With TM, we obtain for Mg5Zn3 (P63/mcm) an electronic density of states near the Fermi level (within about 0.4 eV) of 0.356 states/eV per atom.
With HSE06, we obtain for the (100) surface of CaGa4 (I4/mmm) (6.5 Å film) an electronic density of states near the Fermi level (within about 0.2 eV) of 0.402 states/eV per atom.
With r²SCAN+D3(BJ), we obtain for a Nb-for-Ta substitution (Nb_Ta) in Ta₂WVS₈ (P-6m2) (substitution level 1/6) (remark: doubtful) a spin polarisation of the electronic states near the Fermi level of -22.04 % and a total spin moment ms of the cell of 6.441 μB.
Calculations on Li3MgO (R-3m) with PBEsol yield an electronic density of states near the Fermi level (within about 0.4 eV) of 0.405 states/eV per atom.
Calculations on Sr₃CaPt₂Pd (R3m) with r²SCAN+SOC yield an electronic density of states near the Fermi level (within about 0.4 eV) of 0.309 states/eV per atom and a mixing enthalpy with respect to R-3m Ca₄Pt₂Pd and R-3m Sr₄Pt₂Pd of 18.96 meV per atom.
Calculations on the (10-10) face of Pt₃GeBi₅ (P31m) (11.4-Å-thick slab) with HSE06 (remark: doubtful) yield an electronic density of states near the Fermi level (within about 0.2 eV) of 0.321 states/eV per atom.
Calculations on Mn₂FeGa (Fm-3m) with LDA yield a magnetic moment per atom of 1.83 Bohr magnetons per atom. In the lab, Mn2FeGa (tetragonal Heusler (D0_22-type), I4/mmm) shows a saturation moment per atom of 0.1775 μB (5 K, magnetometry).
Calculations on the (100) face of SnGe₂Se₂Te (Cmc2₁) (8.7-Å-thick slab) with LDA yield an ionisation energy of 4.88 eV.
Calculations on the (001) face of PdAg₂ (Pnma) (4.5-Å-thick slab) with PBEsol (remark: doubtful) yield an E_vac − EF of 4.85 eV.
Calculations on a neutral monovacancy (V_Al) (site 2 of 2) in dhcp Al (periodic cell with 36 atoms) with WC (remark: doubtful) yield an electronic density of states near the Fermi level (within about 0.4 eV) of 0.376 states/eV per atom.
With HSE06, we obtain for Ba₂LaTaO₆ (R-3) a calculated widest gap in the density of states around EF of 5.176 eV and a calculated occupied-unoccupied gap of 5.176 eV.
With r2SCAN, we obtain for the neutral N self-interstitial (Nᵢ) in ordered In₀.₄Ga₀.₆N (Cm) (periodic cell with 30 atoms) a total spin moment ms of the cell of 1.038 μB and a highest spin magnetic moment among all atomic sites of 0.450 μB.
Calculations on ordered GaAs₀.₅Sb₀.₅ (P2₁) with r²SCAN+SOC yield an electronic density of states near the Fermi level (within about 0.2 eV) of 0.362 states/eV per atom.
Calculations on a Sn-for-Sb substitution (Sn_Sb) (6-fold site) in CaV₃Sb₄ (Fmmm) (substitution level 1/16) with LDA yield an electronic density of states near the Fermi level (within about 0.4 eV) of 0.773 states/eV per atom.
Calculations on a (100)-oriented slab of MnNi₄Ge (approximately 11 Å thick, indexed in the ordered unit cell, with Au on the outermost Ni sites) with r2SCAN yield an electronic density of states near the Fermi level (within about 0.2 eV) of 0.467 states/eV per atom, a spin polarisation of the electronic states near the Fermi level of -19.46 % and a highest spin magnetic moment among all atomic sites of 4.023 μB.
With r²SCAN+rVV10, we obtain for neutral antisite In on the Ni sublattice (In_Ni) in LiZrNiIn (F-43m) (32-atom supercell, referenced to the pure elements) a formation enthalpy of 2.68 eV.
Calculations on ZrNi₃Ge₂ (P6₃/mmc) with MS-PBEl (remark: doubtful: it includes the strain energy of another functional's geometry) yield a heat of formation of -0.59 eV/atom.
With r2SCAN, we obtain for the (111) face of RhSn₂ (Fm-3m) (10.9-Å-thick slab) a calculated energy gap of 0.00 eV. When bulk RhSn2 (C16, I4/mcm) is measured, the band gap is 0 eV (a metal, no gap).
Calculations on Y5Bi4Te (I4/m) with PET-OMat-S (machine-learned potential) yield a heat of formation of -0.99 eV/atom.
Calculations on a Br-for-Se substitution (Br_Se) in CaLaSe₂ (I4₁/amd) (substitution level 1/16) with PBEsol yield an electronic density of states near the Fermi level (within about 0.4 eV) of 0.416 states/eV per atom.
With r2SCAN, we obtain for the (110) face of MgScCu₂ (Fm-3m) (6.7-Å-thick slab) an E_vac − EF of 3.67 eV.
Calculations on a Mo-for-Ti substitution (Mo_Ti) in TiIr₃ (P6₃/mmc) (substitution level 1/6) with HSE12s yield an electronic density of states near the Fermi level (within about 0.4 eV) of 0.461 states/eV per atom.
With PBEsol, we obtain for a Co-for-Al substitution (Co_Al) (site 2 of 2) in D022 VAl₃ (I4/mmm) (substitution level 1/27) (remark: doubtful: the average over energy may be far from the value at the Fermi level itself, and can even change the other way) an electronic density of states near the Fermi level (within about 0.4 eV) of 0.481 states/eV per atom.
Calculations on the (010) face of MgGeN₂ (P2₁/c) (9.8-Å-thick slab) with HSE12 (remark: doubtful: it includes the strain energy of another functional's geometry) yield a surface formation energy of 1.57 J/m2.